Compound  Symmetry  Case  Method  Remark  Result  experiment
orthorhombic PdCu4Mg3Zn  Fmm2  -  PET-MAD-S 1.6 (machine-learned potential)  -  ΔE_f -0.17 eV/atom  -
hexagonal MnCo3  P6_3/mmc  -  WC  -  net magnetic moment μ 1.89 μB per atom  Co0.75Mn0.25 (alloy, Fm-3m): saturation moment per atom = 0.5 μB (magnetisation)
trigonal Hf3ScBi2As2  P3m1  -  PET-OMAD-S (machine-learned potential)  -  K_0 98 GPa  -
rhombohedral Sn4SO7  R3  shear strain of +1.5% between the [0001] and [1-100] directions  r²SCAN  -  calculated direct gap E_g,dir 0.915 eV  -
orthorhombic Mg2La3LuO8  Amm2  -  GGA-PBEsol  -  ΔE_f -3.21 eV/atom  -
monoclinic CdSn5Te6  C2/m  +3% (001) biaxial strain  r²SCAN  -  unit-cell parameter a 7.969 angstrom; length of lattice vector b 13.81 angstrom; unit cell dimension c 7.555 angstrom; crystal density 6.274 g cm⁻³; mean distance to the closest neighbouring atom 3.153 angstrom; shortest Sn nearest-neighbour distance 3.183 angstrom  -
tetragonal ZrPt6Cu  P4/mmm  -  GGA-PBEsol  without LO-TO splitting  ω_max(Γ) 208 cm-1  -
double perovskite Cs2AgAuCl6  I4/mmm  -  B3LYP  -  calculated E_gap 1.47 eV  -
trigonal Al3As2Sb  P31m  keeping the Ga3As2Sb lattice  r²SCAN  -  calculated direct gap E_g,dir 1.368 eV  -
tetragonal PtGe4S3Te2  I4mm  -  EV93  -  electronic DOS in a window of about ±0.2 eV centered on the Fermi energy 0.326 states/eV per atom  -
ZnIrBr6  P-3  -  PET-OMAD-S (machine-learned potential)  -  VRH shear modulus G 6.15 GPa; isotropic Young's modulus in the Voigt–Reuss–Hill (VRH) scheme 15.94 GPa; largest normal-mode wavenumber at the simulation cell's Brillouin-zone center 238.2 cm-1; isotropic Poisson ratio (VRH) 0.296  -
trigonal SrPbTeO6  P312  -  rSCAN  -  calculated E_gap 2.31 eV  -
monoclinic Pt2Ge2TeSe  P2_1  +2% uniaxial strain parallel to [010]  GW (G0W0 from HSE06)  -  calculated E_gap 0.79 eV  -
triclinic Li2BeSiTe4  P1  +3% (001) biaxial strain  PBEsol+D3  doubtful  harmonic mean of the directional hole effective masses 0.636 m_0  -
hexagonal Ti3Al  P6_3/mmc  +2.4% (10-10) biaxial strain  EAM (force field)  -  average volume per atom 17.7 A^3/atom  unstrained Ti3Al (P63/mmc): volume = 16.72 Å³/atom (300 K, diffraction)
hexagonal CrCoGe  P-62m  -  PET-OMat-S (machine-learned potential)  -  average volume per atom 13.0 A^3/atom  CrCoGe (P63/mmc): volume = 12.43 Å³/atom (300 K, diffraction)